Q: What does LDA give for the (10-11) Zn2CaP2 surface (P-3m1) (film 6.1 angstroms in thickness)?
A: The ionisation energy is 5.0 eV.
Experimentally, Zn2CaP2 (P-3m1) has an ionisation energy of 5 eV (powder, photoelectron yield spectroscopy).

Q: What does r2SCAN give for the (010) surface of Ge3SiC (Cm) (3.7 Å film)?
A: The ionisation energy is 5.0 eV.

Task: estimate the r2SCAN result for the (11-20) surface of HgBiAs (R3m) (6.0 Å film).
Answer: ionisation energy 4.6 eV

Q: What does PBEsol give for the (010) Ni2CoVSi5 surface (Imm2) (film 3.8 angstroms in thickness)?
A: The ionisation energy is 4.6 eV.